Calculated properties

| formula | symmetry | case | experiment | method | remark | result |
|---|---|---|---|---|---|---|
| Ba3Sr3Pb2SbGe3 | C2 | - | - | optB86b-vdW | doubtful: it includes the strain energy of another functional's geometry | E_f -0.66 eV/atom |
| Ti2RhNi8 | C2/m | in the unit cell of V2RhNi8 | - | PBEsol | - | computed electronic band gap 0.00 eV |
| Ba2SrRhSe6 | Fm-3m | - | - | PET-OMat-S (machine-learned potential) | - | volume 30.4 Å³ per atom |
| C15 TiCr2 | - | +2.4% uniaxial deformation along [111], cell otherwise fixed | - | PBEsol | - | E(ε) − E(0) 7.115 meV/atom; applied uniaxial stress (σ > 0 for tension) 7.479 GPa |
| Nb2V3Mo | R-3m | (0001) biaxial strain, ε = -3% | - | PET-OMAD-S (machine-learned potential) | - | volume 14.8 Å³ per atom |
| RaSr2PdO5 | Immm | -0.8% uniaxial strain parallel to [010] | - | r2SCAN | - | maximum distance from Ra to its first-shell neighbors 2.992 angstrom; mean strain normal to the load axis 0.156 % |
| In3Ga2AsSb4 | R3m | - | - | r2SCAN | - | E_f -0.25 eV/atom |
| LuTl3 | Pm-3m | - | volume 24.94 Å³/atom (diffraction) | SevenNet-l3i5 (machine-learned potential) | - | volume 27.0 Å³ per atom |
| Hf2Pd3Au4 | C2/m | +2.4% uniaxial strain parallel to [010] | - | GAM | - | volume 17.8 Å³ per atom |
| GeSiCSn | I2_12_12_1 | - | - | mBJ | - | computed direct band gap 1.261 eV |
| MnBi2FeO6 | R-3 | - | - | PBEsol | - | E_f -1.40 eV/atom |
| Ca2TeF2 | P-3m1 | (11-20) biaxial strain, ε = -0.5% | - | LDA | - | computed direct band gap 1.413 eV |